DFT results

## Ga2SeS (P-6m2, #187)
r2SCAN+rVV10 results
lowest optical phonon at the zone centre (negative if imaginary): 21.01 cm⁻¹

## AuHgGe8 (C222)
SevenNet-l3i5 (machine-learned potential) results
lowest optical phonon at the zone centre (negative if imaginary): 24.73 cm⁻¹

## HfTiO4 (P-4m2, #115)
SevenNet-l3i5 (machine-learned potential) results
lowest optical phonon at the zone centre (negative if imaginary): -113.6 cm⁻¹

## LiGaC (F-43m, #216)
PET-OMAD-S (machine-learned potential) results
lowest optical phonon at the zone centre (negative if imaginary): 435.0 cm⁻¹

## cubic Rb2S, under biaxial strain of -1% in the (001) plane
DFT-PBEsol results
lowest optical phonon at the zone centre (negative if imaginary): 84.40 cm⁻¹

## CuAu-ordered GaAlAs2 (P-4m2), +2% uniaxial strain along [001]
GFN1-xTB (tight binding) results
lowest optical phonon at the zone centre (negative if imaginary): 57.55 cm⁻¹

## PbHgTe2 (R-3m, #166)
DFT-PBE results
lowest optical phonon at the zone centre (negative if imaginary): 34.97 cm⁻¹

## ZrHf2SSe5 (P3m1, #156)
rVV10 results
lowest optical phonon at the zone centre (negative if imaginary): 18.35 cm⁻¹

## Al3In2P3Sb2 (Cm)
PET-OMAD-S (machine-learned potential) results
lowest optical phonon at the zone centre (negative if imaginary): 55.21 cm⁻¹

## InAlN2 (Pmc21), +1.6% biaxial strain in the (001) plane
PET-OMat-S (machine-learned potential) results
lowest optical phonon at the zone centre (negative if imaginary): 94.96 cm⁻¹

## MgZnAl4Te8 (F-43m, #216)
DFT-PBEsol results
lowest optical phonon at the zone centre (negative if imaginary): 53.09 cm⁻¹
birefringence (extraordinary less ordinary index): 0.000

## LaYAl2O6 (P4/mmm, #123)
DFT-r2SCAN results
lowest optical phonon at the zone centre (negative if imaginary): -68.03 cm⁻¹

## B2 NiAl (Pm-3m, #221), +2% strain along [111], no Poisson relaxation
EAM (force field) results
lowest optical phonon at the zone centre (negative if imaginary): 298.5 cm⁻¹

## Mn3ZnN (Pm-3m, #221)
PET-OMat-S (machine-learned potential) results
remark: not the ground state
lowest optical phonon at the zone centre (negative if imaginary): 182.2 cm⁻¹

## beta-Si3N4, -2.4% (0001) biaxial strain, out-of-plane dimension fixed
DFT-r2SCAN results
lowest optical phonon at the zone centre (negative if imaginary): 167.4 cm⁻¹
mean electronic relative permittivity: 3.960
experiment: unstrained Si3N4 (P63/m): electronic permittivity = 4

## ScP2S4Br (P4/mmm, #123)
PET-MAD-S 1.6 (machine-learned potential) results
lowest optical phonon at the zone centre (negative if imaginary): -195.0 cm⁻¹

## WMoS2Se2, sheet, under an in-plane biaxial strain of +0.8%
PET-OMAD-S (machine-learned potential) results
lowest optical phonon at the zone centre (negative if imaginary): 62.36 cm⁻¹

## Al2InGa3As6 (P31m), +1.6% biaxial strain in the (0001) plane, other dimensions held
GFN1-xTB (tight binding) results
lowest optical phonon at the zone centre (negative if imaginary): 38.66 cm⁻¹

## LuBiIn2O6 (P-3m1, #164)
MACE-MPA-0 (machine-learned potential) results
lowest optical phonon at the zone centre (negative if imaginary): 43.55 cm⁻¹

## ZnTe2O5 (Pbcn, #60)
DFT-PBEsol results
lowest optical phonon at the zone centre (negative if imaginary): 34.38 cm⁻¹

## LaHg3 (Pm-3m, #221)
DFT-r2SCAN results
lowest optical phonon at the zone centre (negative if imaginary): 41.31 cm⁻¹

## TiYTa2O8 (C2, #5)
SevenNet-l3i5 (machine-learned potential) results
lowest optical phonon at the zone centre (negative if imaginary): 90.16 cm⁻¹

## LaYO3 (P3m1, #156)
DFT-PBEsol results
lowest optical phonon at the zone centre (negative if imaginary): 119.6 cm⁻¹
mean electronic relative permittivity: 4.713
long-wavelength refractive index (mean over directions): 2.171
birefringence (extraordinary less ordinary index): -0.039

## Cd2ZnS2Se (P3m1, #156), +2.4% uniaxial deformation along [11-20]
DFT-PBE results
lowest optical phonon at the zone centre (negative if imaginary): 38.33 cm⁻¹